We ran GAM on AlIn3As2Sb2 [P3m1, no. 156] (-2% uniaxial strain along [0001]) (remark: without LO-TO splitting) and found that its top zone-centre optical mode is 318 cm⁻¹.
We ran AM05 on Ti3SnCGe3 [P3m1, no. 156] (remark: doubtful: it includes the strain energy of another functional's geometry) and found that its E_form is 0.36 eV/atom.
We ran DFT (PBEsol) on Zn2CuAg [I-4m2, no. 119] and found that its volume is 13.8 A^3/atom.
When Bi2AsN [P4/mmm, no. 123] is calculated with DFT (PBEsol), the bulk modulus K is 88 GPa.
We ran r2SCAN meta-GGA on tetragonal PbTiO3 [P4mm] (+2% biaxial strain in the (100) plane) and found that its wavenumber of the lowest-lying optical phonon at the Brillouin zone centre (negative if imaginary) is 96.73 cm⁻¹, its directionally averaged lattice thermal conductivity κ_L at 300 K is 5.048 W m-1 K-1, its in-plane (⊥ c) lattice thermal conductivity at 300 K is 5.896 W m-1 K-1, its c-axis lattice thermal conductivity at 300 K is 3.352 W m-1 K-1 and its average lattice thermal conductivity of the isotopically pure crystal at 300 K is 5.060 W m-1 K-1. Measurements on unstrained PbTiO3 (P4mm) find a thermal conductivity of 2 W/(m K) (single crystal) and a thermal conductivity of 5.03 W/(m K) (300 K).
We ran SCAN0 on BiZnK4Sb [R3m, no. 160] and found that its calculated band gap is 1.92 eV.
We ran r2SCAN-L on Ga2CuCaGe [I4mm, no. 107] and found that its E_form is -0.40 eV/atom.
We ran WC on AuMgSb [F-43m, no. 216] (remark: doubtful: it includes the strain energy of another functional's geometry) and found that its E_form is -0.45 eV/atom.
We ran r2SCAN meta-GGA on zirconium molybdate (ZrMo2O8) [P-3m1, no. 164] and found that its calculated band gap is 3.66 eV.
When ScYN2 [P-3m1] is calculated with HSE06 hybrid DFT, the calculated band gap is 0.93 eV.
When Zn2HgSe3 [C2, no. 5] is calculated with DFT (PBEsol), the bulk modulus K is 54 GPa.
We ran DFT (PBEsol) on Mg2La4SrBaO10 [I422, no. 97] and found that its bulk modulus K is 112 GPa.
We ran DFT (PBEsol) on barium peroxide (BaO2) [Cmcm, no. 63] and found that its volume is 19.8 A^3/atom. In the lab, BaO2 (I4/mmm) shows a volume of 16.33 Å³/atom (diffraction).
When Pt5AgP [P4/mmm] is calculated with r2SCAN meta-GGA, the average DOS within approximately ±0.2 eV of the Fermi level is 0.684 states/eV per atom.
We ran PBEsol+SOC on Ta2CrMn2Co [C2/m] and found that its average DOS within approximately ±0.2 eV of the Fermi level is 1.308 states/eV per atom.
When Zn3CdSSe3 [P3m1, no. 156] is calculated with DFT (PBEsol) (remark: without LO-TO splitting), the top zone-centre optical mode is 312 cm⁻¹.